Calculated properties

[HSEsol] YSc2InN4 (I-4m2): calculated smallest direct gap = 1.756 eV
[HSE06@PBE] ordered Mg₀.₅Zn₀.₅I₂ (P2/m), 2D sheet, 2-layer-thick film: calculated band gap = 2.86 eV
[PBE] CuAl2-type CrSb₂: density of states within about 0.4 eV of the Fermi level = 0.690 states/eV per atom, spin polarisation near the Fermi level = 22.69 %, largest spin moment on one atom = 2.233 μB; vs observed: CrSb2 (marcasite/loellingite type, Pnnm): ordered moment 1.94 μB (for Cr, 4 K, neutron diffraction)
[PBEsol] wurtzite ZnSe (P63mc): lattice constant a = 3.979 Å, lattice constant c = 6.540 Å; vs observed: a = 3.98, c = 6.53 Å (wurtzite)
[LAK] Sc₂AlInO₆ (R3): volume = 11.4 Å³ per atom
[PBE+D3(BJ)] WSSe (P3̄m1), 2D sheet, 3-layer-thick film (remark: doubtful): ionization energy = 5.04 eV
[LDA] K2S (Fm-3m), (111) surface, 4.2 Å film: ionization energy = 3.39 eV
[optB88-vdW] Zn₃CdTe₂Se₂ (Cmm2) (remark: doubtful: it includes the strain energy of another functional's geometry): energy of mixing from Zn3CdTe4 and Zn3CdSe4 in the P-43m structure = 20.22 meV/atom
[PBEsol] Cu2GaInO4 (P-3m1): lattice constant a = 3.137 Å, lattice constant c = 11.54 Å
[LDA] YSc₄N₅(001) surface (I4/m), 9.1 Å thick layer (remark: doubtful: the gap is so narrow that the bands may be crossed or inverted): calculated band gap = 0.06 eV
[r2SCAN+rVV10] Be5ZnO6 (Cm): calculated band gap = 4.64 eV
[LDA] NaAlSi, film with its surfaces parallel to the (100) planes, thickness of about 8 Å, with substitution of the outermost Al by Sn: work function = 3.83 eV
[PBEsol] Cs₂PbO₃ (Cmcm), nitrogen incorporated on the oxygen sublattice (3-fold site), with 16.7% nitrogen: lattice constant a = 11.25 Å, lattice constant b = 7.881 Å, lattice constant c = 6.074 Å, mean distance from the doped site to its nearest neighbour = 2.126 Å, change in volume per atom = 1.393 %
[PBE] TaNbCN(112̄0) surface (R3m), 4.7 Å thick layer: work function = 4.21 eV
[SevenNet-l3i5 (machine-learned potential)] RuNiAl₃(100) surface (I4mm), 10.7 Å thick layer: surface energy = 2.05 J/m²
[HSE06@PBE] ordered Hf₀.₅Zr₀.₅O₂(110) surface (I4₁/a), 7.1 Å thick layer: calculated band gap = 5.59 eV
[PBEsol] CuAu-type NaBi(110) surface, 14.4 Å thick layer: mean distance to the nearest neighbour = 3.265 Å, distance between the film's outermost nuclei = 12.49 Å, shortest distance between two atoms = 3.165 Å
[LDA] CrSBr (Pmmn), 2D sheet, 2-layer-thick film: largest spin moment on one atom = 3.216 μB
[PBE0@PBE] ZnO (Imm2), under -4.5% of biaxial strain in the (110) plane: calculated widest gap near the Fermi level = 3.174 eV, calculated gap between filled and empty levels = 3.174 eV; vs observed: unstrained ZnO (P63mc): band gap 3.2 eV (300 K)
[PBE] Ta₃GeSi₅(001) surface (C2), 6.6 Å thick layer: mean distance to the nearest neighbour = 2.627 Å, distance between the film's outermost nuclei = 4.704 Å, shortest distance between two atoms = 2.568 Å
[PBEsol] ordered CdS₀.₅Se₀.₅(112̄0) surface (P3m1), 8.4 Å thick layer: mean distance to the nearest neighbour = 2.510 Å, distance between the film's outermost nuclei = 6.953 Å, shortest distance between two atoms = 2.450 Å
[PBE0] KAg₃Se₂ (C2/m): calculated widest gap near the Fermi level = 1.530 eV, calculated gap between filled and empty levels = 1.530 eV; vs observed: band gap 1.0 eV (powder, UV-vis spectroscopy)
[AM05] Ba2Mn2OSe2F2 (I4/mmm), (100) surface, 4.2 Å film: largest spin moment on one atom = 4.516 μB
[PBEsol] K₂PtC₂(112̄0) surface (P3̄m1), 5.1 Å thick layer: calculated smallest direct gap = 1.043 eV